Simulation summary

aluminium niobate [P2/c, #13] was studied in MS0, where its theoretical band gap equals 3.72 eV.
Within DFT (r2SCAN), Ag₂CaSiS₃Se [P1, #1] is found to have a volume of 22.2 Å³/atom.
BeZn4S3Te2 [R3m] (+2% biaxial strain in the (10-10) plane) was studied in DFT (r2SCAN), where its volume equals 22.6 Å³/atom.
Within DFT (r2SCAN), hafnium palladium hydride (Hf₂PdH₂) [I4/mmm, #139] is found to have a lattice constant a of 3.208 Å, a lattice constant c of 12.12 Å, a density of 12.39 g/cm³ and a mean distance to the nearest neighbour of 2.225 Å.
Within DFT (r2SCAN), Ti₂Ta₃CN₄ [P6̄m2, #187] (lattice parameters set to Ta₃V₂CN₄ values) is found to have a mean distance to the nearest neighbour of 2.157 Å and a mean distance from the Ti site to its 6 nearest neighbours of 2.159 Å.
Within HISS+SOC, the Ti-Ir-Pt compound Ti₃Ir₂Pt [P4/mmm, #123] ((001) in-plane biaxial strain of -2.4%) is found to have a volume of 14.4 Å³/atom.
ordered Na₀.₅Cs₀.₅BaCl₃ [R3, #146] was studied in LMBJ, where its mean electron mass equals 2.34 m_e.
Within MACE-MPA-0 (machine-learned potential), the Ir-Rh-Pt-Al compound IrRhPt₄Al₄ [C2/m, #12] is found to have a volume of 15.5 Å³/atom.
Na2Ga2O2SSe [Pm] (+2% biaxial strain in the (001) plane) was studied in DFT (PBEsol), where its static permittivity equals 7.6.
alpha-VSr₂O₄ [I4/mmm, #139] ((001) in-plane biaxial strain of +1%) was studied in rMS-RPBEl, where its volume equals 13.7 Å³/atom. Measurements on unstrained VSr2O4 (I4/mmm) find a volume of 13.22 Å³/atom (diffraction).
barium palladium lead silicide (BaPdPbSi₂) [I4mm, #107] was studied in DFT (PBEsol), where its density of states within about 0.2 eV of the Fermi level equals 0.371 states/eV per atom, its shear modulus (Hill average) equals 35.43 GPa, its Young's modulus (Hill average) equals 91.64 GPa, its elastic constant C11 equals 119.3 GPa, its elastic constant C12 equals 55.78 GPa and its elastic constant C13 equals 50.37 GPa.
Within PET-MAD-S 1.6 (machine-learned potential), hafnium gold silicide (HfAu₄Si) [Cmmm, #65] is found to have a lowest optical phonon at the zone centre (negative if imaginary) of -58.56 cm⁻¹.
Within DFT (PBEsol), Cd3Zn2S5 [R3m] is found to have an energy of formation of -0.69 eV/atom.
Within PET-MAD-S 1.6+D3(BJ) (machine-learned potential), Al₅C₃N [P6₃mc, #186] ((0001) in-plane biaxial strain of -2%) is found to have an energy relative to the unstrained cell of 12.32 meV/atom and a mean in-plane stress, positive in tension of -9.126 GPa.
Within hybrid DFT (HSE06), ordered Ba₀.₅Sr₀.₅AuP [P3̄m1, #164] is found to have an elastic constant C44 of 33.29 GPa, a Poisson's ratio (Hill average) of 0.245, a longitudinal speed of sound in a polycrystal of 3.916 km/s, a transverse speed of sound in a polycrystal of 2.276 km/s and an elastic Debye temperature of 259.4 K.
Within DFT (PBEsol), strontium manganese copper phosphide (SrMnCuP₂) [I4̄m2, #119] (remark: not the ground state) is found to have a density of 5.168 g/cm³, a mean distance to the nearest neighbour of 2.484 Å, a lattice constant a of 3.873 Å, a lattice constant c of 11.48 Å and a mean distance from the Cu site to its 4 nearest neighbours of 2.311 Å.